Computed values

crystal & symmetry & system & functional & remark & volume [Å³/atom] & expt. \\
\hline
monoclinic Zn$_{2}$BiNbN$_{4}$ & Pm, monoclinic & +0.75% biaxial strain in the (010) plane & PET-OMAD-S (machine-learned potential) & - & 13.2 & - \\
orthorhombic Ru$_{2}$Ni$_{3}$Sn$_{2}$ & Pnma, orthorhombic & - & DFT (PBE) & - & 15.3 & - \\
trigonal Al$_{3}$NPAs & P3m1, trigonal & -0.75% uniaxial strain along [0001] & vdW-DF-cx & - & 18.0 & - \\
hexagonal Sc$_{2}$SeTe$_{2}$ & P$\bar{6}$m2, hexagonal & +1% biaxial strain in the (0001) plane & PET-OMAD-S (machine-learned potential) & - & 30.0 & - \\
tetragonal ordered Ba$_{0.5}$Ca$_{0.5}$ZrO$_{3}$ & P4/mmm, tetragonal & - & PET-MAD-S 1.6 (machine-learned potential) & - & 14.3 & - \\
trigonal PtPdTe$_{2}$Se$_{2}$ & P3m1, trigonal & +2% uniaxial strain along [11-20] & PET-MAD-S 1.6 (machine-learned potential) & - & 23.4 & - \\
HfZr2Nb2O10 & R-3m & +1% biaxial strain in the (0001) plane & DFT (PBE) & - & 10.9 & - \\
tetragonal SiO$_{2}$ & I4$_{1}$/amd, tetragonal & - & SevenNet-l3i5 (machine-learned potential) & - & 8.8 & SiO2 (P3121): volume 12.56 Å³/atom (diffraction) \\
Mg3AsH3 & Pm-3m & - & DFT (PBEsol) & - & 16.8 & - \\
orthorhombic BiVO$_{4}$ & Cmmm, orthorhombic & - & SevenNet-l3i5 (machine-learned potential) & - & 12.9 & BiVO4 (Pbcn): volume 13.51 Å³/atom (diffraction) \\
cubic double perovskite CoPb$_{2}$TeO$_{6}$ & - & +2% biaxial strain in the (001) plane & PET-OMat-S (machine-learned potential) & not the ground state & 13.5 & unstrained CoPb2TeO6 (Fm-3m): volume 12.82 Å³/atom (diffraction) \\
tetragonal PdZnAl$_{4}$ & I422, tetragonal & - & PET-OMat-S (machine-learned potential) & - & 16.3 & - \\